Within GFN1-xTB (tight binding), tetragonal Y3Si6N11 (space group P4bm, #100) (+3% biaxial strain in the (001) plane) is found to have a computed bandgap energy of 0.50 eV.
Within SevenNet-0 (machine-learned potential), trigonal CaCd2As2 (space group P-3m1, #164) (-1.5% biaxial strain in the (0001) plane, other dimensions held) is found to have an E(ε) − E(0) of 4.181 meV/atom and an average in-plane stress (tensile positive) of -1.833 GPa.
Mn3Fe3Sn2N2 (space group P-4m2) was studied in MACE-MPA-0 (machine-learned potential), where its volume equals 12.0 Å^3/atom.
When Si (Fd-3m) is measured, the Poisson's ratio is 0.27 (298 K). simple cubic Si was studied in DFT (PBEsol), where its c44 equals 9.62 GPa and its Voigt-Reuss-Hill Poisson ratio ν_VRH equals 0.386.
An atomically thin sheet of WSSe (+1.6% biaxial strain in its plane) was studied in DFT (PBEsol), where its lowest Γ-point phonon frequency excluding acoustic modes (imaginary reported as negative) equals 200.2 cm⁻¹.
orthorhombic In3PSb2 (space group Imm2, #44) (+1.5% uniaxial strain along [100]) was studied in DFT (PBEsol), where its distance from Sb to its farthest first-shell neighbor equals 2.826 Å and its average transverse strain equals -0.424 %.
As measured, unstrained La2O3 (hexagonal, P-3m1) has a = 3.938, c = 6.136 Å and a density of 6.51 g/cm³ (X-ray). Within DFT (PBE), hexagonal La2O3 (space group P-3m1) (-2% uniaxial strain along [1-100]) is found to have a cell parameter a of 3.895 Å, a c of 6.218 Å, a ρ_calc of 6.513 g/cm³, a ⟨dNN⟩ of 2.422 Å, a shortest center-to-vertex distance in the O coordination polyhedron of 2.364 Å and a distance from O to its farthest first-shell neighbor of 2.786 Å.
rhombohedral La2ScAlO6 (space group R-3, #148) was studied in SevenNet-l3i5 (machine-learned potential) (remark: without LO-TO splitting), where its highest-frequency Γ mode without LO–TO splitting equals 696 cm⁻¹.
Within PET-MAD-S 1.6 (machine-learned potential), trigonal InBAlN3 (space group P3m1, #156) is found to have a lowest Γ-point phonon frequency excluding acoustic modes (imaginary reported as negative) of 53.14 cm⁻¹.
Within DFT-LDA, an atomically thin sheet of MoVSe4 (on the lattice of MoVS4) is found to have a density of states N(E) averaged over approximately EF ± 0.2 eV of 0.625 states/eV per atom.
Within WC, trigonal FeCoPd (space group P3m1, #156) is found to have a net magnetization of 1.60 Bohr magnetons per atom.
Within DFT (PBEsol), Cd3SeTe2 (space group Imm2) (+2.25% biaxial strain in the (001) plane, other dimensions held) is found to have a computed bandgap energy of 0.39 eV.
Within MACE-MPA-0 (machine-learned potential), monoclinic Si3CO8 (space group C2, #5) is found to have a bulk modulus B0 of 33 GPa.
cubic Ba2MnMoO6 (space group Fm-3m, #225) was studied in rSCAN, where its net magnetization equals 0.40 Bohr magnetons per atom.
Within DFT (PBE), cubic perovskite CsCdCl3 (remark: without LO-TO splitting) is found to have a highest-frequency Γ mode without LO–TO splitting of 204 cm⁻¹.
tetragonal InPb4Te5 (space group I4/mmm, #139) was studied in DFT (PBEsol) (remark: doubtful: the k-mesh, or the interpolation on it, may be too coarse), where its density of states N(E) averaged over approximately EF ± 0.2 eV equals 0.162 states/eV per atom.
tetragonal BAlAs2 (space group P-4m2, #115) was studied in DFT (PBE) (remark: doubtful), where its εs equals 12.6.
In the lab, Sn (I41/amd) shows a volume of 27.05 Å³/atom (diffraction). simple cubic Sn was studied in PET-MAD-S 1.6 (machine-learned potential), where its volume equals 28.6 Å^3/atom.
orthorhombic Au2Se3 (space group Fdd2, #43) was studied in DFT (PBE), where its bulk modulus B0 equals 35 GPa.
Within DFT (PBEsol), orthorhombic BeS2 (space group Cccm, #66) (+3% biaxial strain in the (001) plane) is found to have a lowest Γ-point phonon frequency excluding acoustic modes (imaginary reported as negative) of 130.3 cm⁻¹.
In experiments on unstrained SiO2 (P3221), the volume is 12.58 Å³/atom (298 K, diffraction). Within BKS (force field), hexagonal SiO2 (space group P6_522, #179) (+1.5% uniaxial strain along [0001]) is found to have a volume of 18.2 Å^3/atom.
Sn2SSe (space group Pmn21) (at 4 GPa) was studied in DFT-LDA, where its volume equals 22.5 Å^3/atom.
hexagonal LiNi2Si (space group P6_3/mmc, #194) was studied in SevenNet-l3i5 (machine-learned potential), where its c44 equals 41.05 GPa, its Voigt-Reuss-Hill Poisson ratio ν_VRH equals 0.318, its isotropic aggregate VP equals 6.203 km/s, its polycrystalline shear wave velocity equals 3.203 km/s and its elastic-constant Debye temperature TD equals 464.0 K.
Within DFT (PBEsol), rhombohedral ordered InP0.5Sb0.5 (space group R3m, #160) is found to have an enthalpy of formation of -0.10 eV per atom.
hexagonal MoSSe (space group P-6m2, #187) (+1% biaxial strain in the (0001) plane) was studied in GFN1-xTB (tight binding) (remark: doubtful: it relaxed to a cell whose proportions differ from the given one's by over 8%), where its hole effective mass mh* harmonically averaged over directions equals 1.425 m0, its E(ε) − E(0) equals 1.990 meV/atom and its average in-plane stress (tensile positive) equals 1.650 GPa.
Within hybrid DFT (HSE06), Rb3Ag3Bi2 (space group P-6m2) is found to have a computed bandgap energy of 0.00 eV.
Within DFT (PBEsol), trigonal ordered InP0.5As0.5 (space group P3m1, #156) (-1.5% uniaxial strain along [0001]) is found to have a lowest Γ-point phonon frequency excluding acoustic modes (imaginary reported as negative) of 41.95 cm⁻¹.
In the lab, BaGaGeH (P3m1) shows a = 4.334, c = 5.189 Å (diffraction). Within DFT (PBE), trigonal BaGaGeH (space group P3m1, #156) is found to have a ρ_calc of 5.312 g/cm³, a cell parameter a of 4.383 Å, a c of 5.275 Å and a mean distance d_avg of the 3 nearest atoms from the Ba site of 2.595 Å.
Within PET-OMAD-S (machine-learned potential), CdZnTe2 (space group P3m1) is found to have a lowest Γ-point phonon frequency excluding acoustic modes (imaginary reported as negative) of 33.31 cm⁻¹.
Cd4HgTe5 (space group R3m) (+0.8% biaxial strain in the (0001) plane) was studied in DFT (PBEsol), where its strain perpendicular to the (0001) plane equals -0.660 %.
Within DFT (PBE), Sn2SeTe (space group R-3m) is found to have a lowest Γ-point phonon frequency excluding acoustic modes (imaginary reported as negative) of -44.84 cm⁻¹.
Experimentally, NaGdS2 (R-3m) has a saturation moment per atom of 1.8 μB (powder, 0.5 K, SQUID magnetometry). Within DFT-LDA, NaGdS2 (space group R-3m) is found to have a net magnetization of 1.75 Bohr magnetons per atom.